Calculations on LaBiAl2O6 [R3] (+1% biaxial strain in the (0001) plane) with CAM-B3LYP+SOC yield a calculated direct gap Eg,dir of 6.929 eV. Calculations on Ag2SnGeCl6 [R3] with WC yield a calculated direct gap Eg,dir of 2.587 eV. With DFT (PBEsol), we obtain for LiGeP [R3m] a calculated direct gap Eg,dir of 1.402 eV. With HISS, we obtain for Li5H4F [C2/m] a calculated direct gap Eg,dir of 5.951 eV. With hybrid DFT (HSE06), we obtain for In2Ga3P3Se3 [Pmm2] (using the In2Ga3P3S3 cell parameters) a calculated direct gap Eg,dir of 1.505 eV. With LMBJ, we obtain for CaZn3O4 [R-3m] a calculated direct gap Eg,dir of 3.703 eV. Calculations on C2Cl4S2 [P21/c] (at 3 GPa) with HSE06+D3(BJ) yield a calculated direct gap Eg,dir of 4.128 eV. Calculations on ordered HgSe0.75Te0.25 [Pmm2] with PBE0-1/3 (remark: doubtful: the k-points may have missed a band edge, or a crossing of bands) yield a calculated direct gap Eg,dir of 0.492 eV. With DD-r2SCANH, we obtain for ordered Sc0.5Al0.5N [P4/mmm] ((001) biaxial strain, ε∥ = +2.4%, ε⊥ = 0) a calculated direct gap Eg,dir of 1.940 eV. Calculations on silicon carbide [Imm2] with optB88-vdW yield a calculated direct gap Eg,dir of 1.913 eV. Experiment gives SiC (3C, F-43m) a smallest direct gap of 6.0 eV (298 K). With HISS+SOC, we obtain for zirconium trisulfide [P2_1/m] (+1.5% [010] uniaxial strain) a calculated direct gap Eg,dir of 2.531 eV. Measurements on unstrained ZrS3 (ZrSe3 type, P21/m) find a smallest direct gap of 2.57 eV (single crystal, E perpendicular to b, optical absorption). Calculations on In2Ga2AlN5 [R3m] with CAM-B3LYP+SOC yield a calculated direct gap Eg,dir of 4.625 eV. Calculations on ScVO4 [P2/c] with DFT (r2SCAN) yield a calculated direct gap Eg,dir of 2.363 eV. In the lab, ScVO4 (I41/amd) shows an optical gap of 3.49 eV (77 K, lowest band of the luminescence excitation spectrum). Calculations on ordered MgS0.5Te0.5 [P3m1] (under biaxial strain of +1.5% in the (0001) plane) with hybrid DFT (HSE06) yield a calculated direct gap Eg,dir of 2.438 eV, an energy difference ΔE with respect to the unstrained lattice of 3.007 meV atom⁻¹ and a mean in-plane stress σ∥ (positive = tensile) of 1.108 GPa.